Computed values

Compound	Space group	System	measured	Theory	Remark	Result
Ag-Cu compound AgCu5	P4/mmm, tetragonal	(110) face, 3.7 Å film	-	r2SCAN	-	WF 4.68 eV
WTi5C4Si2	P3m1, trigonal	substitutional Bi impurity at the Si site (next to 6 Ti), 1 in 8	-	SevenNet-0 (machine-learned potential)	-	energy of substitution 0.85 eV
radium cobalt fluoride RaCo2F6	P-31m, trigonal	-	-	PBEsol	-	highest spin magnetic moment among all atomic sites 2.676 μ_B
zinc hafnium nitride ZnHfN2	R-3m, rhombohedral	(11-20) face, 9.9 Å film	-	PBEsol	-	VBM depth below vacuum 4.33 eV
In3NAsSb	Imm2, orthorhombic	substitutional Cd impurity at the In site (site 1 of 3), 1 in 15	-	PBEsol	doubtful: it relaxed to a cell whose proportions differ from the given one's by over 8%	density of states N(E) averaged over approximately EF ± 0.4 eV 0.170 states/eV per atom
potassium strontium chromium oxide K2SrCr2O8	R-3m, rhombohedral	neutral Sr-on-K antisite, 26-atom cell	-	r2SCAN	doubtful: the cell's symmetry or starting geometry may have kept it from a lower structure	mean radial shift ⟨Δr⟩ of the defect's first neighbours (negative if inward) -0.076 angstrom; largest host-atom relaxation distance 0.175 angstrom
Zr-Rh-Au compound Zr2RhAu6	C2/m, monoclinic	-	-	PBEsol	-	volume 17.3 Å³ per atom
CoGeO3	C2/c, monoclinic	-	volume = 11.11 Å³/atom (diffraction)	PET-OMat-S (machine-learned potential)	-	volume 11.4 Å³ per atom
AgTl3Te2	P21/c	neutral Te-on-Tl antisite (8-fold site), 24-atom cell	-	PBEsol	-	computed largest energy gap near the Fermi level 0.298 eV; computed E_LUMO − E_HOMO 0.000 eV
B20 CoSi	P213	Nb substituting for Si, 1 in 16	-	r²SCAN+rVV10	-	energy of substitution 1.73 eV
Mn3Pt	Pm-3m	-	ordered moment = 3 μB (for Mn, give or take 0.3, at 77 K, by neutron diffraction, on a powder)	BEEF-vdW	-	density of states N(E) averaged over approximately EF ± 0.2 eV 1.153 states/eV per atom; ⟨vF⟩ 3.701 10⁵ m/s; spin polarisation near the Fermi level 15.98 %; highest spin magnetic moment among all atomic sites 0.653 μ_B
sodium lithium ruthenium oxide Na3Li2RuO4	C2, monoclinic	-	-	HSE06	-	heat of formation -1.45 eV/atom
Mg-Nb-Ir compound MgNb2Ir3	P4/mmm, tetragonal	(110) face, 4.1 Å film	-	r²SCAN+SOC	doubtful: it includes the strain energy of another functional's geometry	E_surf 2.14 J m-2
GeBi2Se4	R-3m, rhombohedral	substitutional Ti impurity at the Bi site, 1 in 8	-	LDA	doubtful: the moment doesn't fit the electron count, so bands are partly filled on this k-mesh	total spin magnetic moment of the cell 0.773 μ_B; highest spin magnetic moment among all atomic sites 0.617 μ_B
Pd-Zn-Al compound Pd2Zn3Al2	C2/m, monoclinic	(001) face, 12.6 Å film	-	LDA	-	density of states N(E) averaged over approximately EF ± 0.2 eV 0.379 states/eV per atom
Ti-Al-Pt compound Ti2Al3Pt3	Pmmn, orthorhombic	-	-	PET-OMAD-S (machine-learned potential)	-	shear modulus (VRH average) 69.09 GPa; E_VRH 180.2 GPa; frequency of the highest optical mode at Γ in the computed cell 336.6 1/cm; Hill-averaged Poisson ratio 0.304; speed of sound (longitudinal, polycrystalline) 4.836 km s⁻¹; S-wave velocity of the polycrystalline material 2.565 km s⁻¹
Y3Ag2Ga	P4/mmm	-	-	HSE06	-	computed bandgap 0.00 eV
gold indium tin antimonide Au4In3Sn2Sb	P3m1, trigonal	-	-	r²SCAN-L	-	density of states N(E) averaged over approximately EF ± 0.4 eV 0.385 states/eV per atom
Ta2Nb3CN4	P-6m2, hexagonal	substitutional Se impurity at the N site (next to 3 Nb and 3 Ta), 1 in 16	-	r2SCAN	-	unit-cell edge length a 2.994 angstrom; unit-cell edge length c 14.55 angstrom; average of the 6 shortest interatomic distances from the doping site 2.407 angstrom; relative change in volume per atom 3.179 %
W-Ag compound WAg	Cmme, orthorhombic	(100) face, 6.3 Å film	-	HSE06	doubtful: it includes the strain energy of another functional's geometry	E_surf 1.86 J m-2
Ba-Sr-Zn compound BaSr4Zn	P4/mmm, tetragonal	(110) face, 8.5 Å film	-	HISS	doubtful	density of states N(E) averaged over approximately EF ± 0.2 eV 1.070 states/eV per atom
Ba3In2O5Se	P4/mmm, tetragonal	neutral Cu interstitial defect, 33-atom cell	-	HSE06	-	computed largest energy gap near the Fermi level 1.647 eV; computed E_LUMO − E_HOMO 0.000 eV
Ca-Pd-Sn compound Ca3Pd2Sn3	C2/m, monoclinic	(010) face, 11.5 Å film	-	AM05	-	computed bandgap 0.00 eV
Ag-Cu-Zn compound Ag4CuZn5	P4/mmm, tetragonal	(110) face, 8.3 Å film	-	vdW-DF-C09	doubtful	density of states N(E) averaged over approximately EF ± 0.2 eV 0.212 states/eV per atom
Ca-Mg-Y compound Ca2Mg5Y	I4/mmm, tetragonal	-	-	PBEsol	-	computed bandgap 0.00 eV
NbIr	P4/mmm	Y substituting for Nb, 1 in 16	-	HSE06	doubtful	energy of substitution 0.71 eV
(10-10)-oriented Ba2PrSbO6 surface	R-3, rhombohedral	3.5 Å film	-	r2SCAN	-	E_surf 1.02 J m-2
Ga2Al3P5	Cm	-	-	DD-r²SCANH	-	median of the optical transition energies 5.704 eV
Sc-Co-Au compound Sc3CoAu2	P4/mmm, tetragonal	neutral Au-on-Sc antisite (14-fold site), 24-atom cell, from the pure elements	-	PET-OMat-S (machine-learned potential)	-	energy of formation 0.91 eV
Ir5Al6	Immm	(001) surface, 12.7 Å film	-	PBEsol	-	WF 4.82 eV
Hf2Se3	R-3	-	-	SG4	doubtful: it includes the strain energy of another functional's geometry	heat of formation -1.28 eV/atom
hcp Ag	P63/mmc	Zr substituting for Ag, 1 in 36	-	PBEsol	-	density of states N(E) averaged over approximately EF ± 0.4 eV 0.347 states/eV per atom